Calculated properties

[PET-MAD-S 1.6 (machine-learned potential)] Ti4ZrC2Se (space group P-6m2, hexagonal): average volume per atom = 14.7 Å³ per atom
[DFT (r2SCAN)] Sc2Se2Te (space group Immm), -0.5% biaxial strain in the (001) plane: average volume per atom = 26.9 Å³ per atom
[PET-OMAD-S (machine-learned potential)] MgCd3Se3Te (space group Pmm2, orthorhombic), +1% biaxial strain in the (001) plane: average volume per atom = 23.4 Å³ per atom
[DFT (r2SCAN)] MgZnO2 (space group C2/m, monoclinic): average volume per atom = 9.5 Å³ per atom
[hybrid DFT (HSE06)] YPd2Al3 (space group P6/mmm): average volume per atom = 17.5 Å³ per atom
[SevenNet-0 (machine-learned potential)] Ag2MnGaSe4 (space group Ama2): average volume per atom = 25.9 Å³ per atom
[rMS-RPBEl] zinc(II) oxide (ZnO) (space group P3m1, trigonal): average volume per atom = 12.4 Å³ per atom [expt.: ZnO (P63mc): volume 11.90 Å³/atom (298 K, diffraction)]
[DFT (PBEsol)] ScAuAl (space group P-62c, hexagonal), -0.8% biaxial strain in the (10-10) plane: average volume per atom = 18.0 Å³ per atom
[DFT (r2SCAN)] WPd6Ga (space group P4/mmm, tetragonal), +1% biaxial strain in the (100) plane: average volume per atom = 14.9 Å³ per atom
[DFT-LDA] 1T-Nb2CS2, at 1.5 GPa: average volume per atom = 15.0 Å³ per atom [expt.: Nb2CS2 (P-3m1) at ambient pressure: volume 15.82 Å³/atom (diffraction)]
[DFT (r2SCAN)] FrRb2TaTe4 (space group P-42c, tetragonal), P222 order with 33% unlike pairs: average volume per atom = 46.4 Å³ per atom
[CHGNet 0.3.0 (machine-learned potential)] NiAg2CuO4 (space group P2/m, monoclinic), +1% biaxial strain in the (001) plane: average volume per atom = 12.5 Å³ per atom
[hybrid DFT (HSE06)] Ca2AgPt3 (space group R-3m, rhombohedral): average volume per atom = 19.4 Å³ per atom
[DFT-LDA] Mg2In2S3Te2 (space group P-3m1, trigonal): average volume per atom = 25.3 Å³ per atom
[PET-OMAD-S (machine-learned potential)] V3B4 (space group Immm), at 4 GPa: average volume per atom = 8.2 Å³ per atom [expt.: V3B4 (Immm) at ambient pressure: volume 8.62 Å³/atom (295 K, diffraction)]
[PET-OMat-S (machine-learned potential)] A15 Nb3Si, +1.6% uniaxial strain along [001]: average volume per atom = 16.9 Å³ per atom [expt.: unstrained Nb3Si (Pm-3m): volume 18.79 Å³/atom (diffraction)]
[DFT (PBEsol)] NpS2 (space group P4/nmm, tetragonal): average volume per atom = 18.5 Å³ per atom
[SOGGA] LaIr2Zn2 (space group I4/mmm, tetragonal): average volume per atom = 17.9 Å³ per atom
[PET-MAD-S 1.6 (machine-learned potential)] luzonite (Cu3AsS4): average volume per atom = 18.2 Å³ per atom [expt.: Cu3AsS4 (Pmn21): volume 18.27 Å³/atom (diffraction)]
[DFT (r2SCAN)] CaNaAuGeS4 (space group C2, monoclinic): average volume per atom = 23.6 Å³ per atom
[DFT (r2SCAN)] Pd12AuIn3 (space group P4/mmm, tetragonal): average volume per atom = 15.9 Å³ per atom
[DFT (r2SCAN)] Nb3CrAl2C2 (space group P3m1, trigonal): average volume per atom = 13.7 Å³ per atom
[DFT (r2SCAN)] Cd3SbI3 (space group Pm-3m): average volume per atom = 32.6 Å³ per atom
[EAM (force field)] TiMo8 (space group I4/mmm): average volume per atom = 15.8 Å³ per atom
[DFT (PBEsol)] HfPtO4 (space group I41md): average volume per atom = 11.7 Å³ per atom
[DFT (PBEsol)] CaTiGe2O7 (space group C2, monoclinic), -0.5% biaxial strain in the (001) plane: average volume per atom = 12.3 Å³ per atom
[DFT-LDA] Y3GaO (space group Pm-3m): average volume per atom = 19.5 Å³ per atom
[DFT (PBEsol)] CdAlSbTe (space group R3m): average volume per atom = 31.5 Å³ per atom
[DFT (r2SCAN)] CuGe4Se3Te2 (space group I4mm), at 4 GPa: average volume per atom = 21.6 Å³ per atom
[DFT (r2SCAN)] Ag5Pd5Sn2 (space group Pmm2, orthorhombic), Pmm2 order with 17% unlike pairs: average volume per atom = 17.0 Å³ per atom
[DFT (PBEsol)] silver copper sulfide (AgCuS) (space group Cmcm, orthorhombic), -2% biaxial strain in the (001) plane: average volume per atom = 17.3 Å³ per atom [expt.: unstrained AgCuS (Cmcm): volume 18.00 Å³/atom (diffraction)]
[r2SCAN+rVV10] Mg3La3NiPd2 (space group P-62m): average volume per atom = 23.2 Å³ per atom